Q: What does r2SCAN meta-GGA give for hexagonal CaNi3Si2 [#191]?
A: The volume is 13.8 Å³/atom.

Q: What does r²SCAN+rVV10 give for tetragonal Ni9ZnSb2 [#123]?
A: The net magnetic moment μ is 0.08 μB per atom.

Task: estimate the r2SCAN meta-GGA result for Ru3Ni2Cu [P3m1].
Answer: density of states within about 0.2 eV of the Fermi energy 1.000 states/eV per atom

Task: estimate the HSE06+D3(BJ) result for monoclinic SbCl5 [#14] (at 4 gigapascals).
Answer: calculated E_gap 2.90 eV

Q: What does DFT (PBEsol) give for dolomite CaMgC2O6 [#148] (+1.6% strain along the [11-20] axis, no transverse cell relaxation) (remark: doubtful: two programs disagree under PBEsol)?
A: The harmonic mean of the directional hole effective masses is 4.108 m0.

Q: What does MACE-MPA-0+D3(BJ) (machine-learned potential) give for triclinic Hg3GeO4 [#1]?
A: The volume is 17.9 Å³/atom.

Task: estimate the DFT (PBEsol) result for half-Heusler NiMnSb (+1.5% isotropic strain within the (001) plane).
Answer: density of states within about 0.2 eV of the Fermi energy 0.247 states/eV per atom, avg. Fermi velocity v_F 8.087 10⁵ m/s, spin polarization P close to the Fermi level 95.25 %, max. atomic spin moment m_s 3.632 Bohr magnetons, strain-induced change in total energy 4.218 meV/atom and ⟨σ_∥⟩ (tension positive) 2.771 GPa
In experiments on unstrained NiMnSb (F-43m), the ordered moment is 3.79 μB (for Mn, 15 K, polarized neutron scattering).

Task: estimate the DFT (PBEsol) result for B1 KBr ([111] axis strained uniaxially by -1.5%) (remark: without LO-TO splitting).
Answer: highest-frequency Γ mode without LO–TO splitting 114 cm⁻¹
Experiment gives KBr (Fm-3m) a highest zone-centre phonon of 115 cm⁻¹ (film, far-infrared transmission).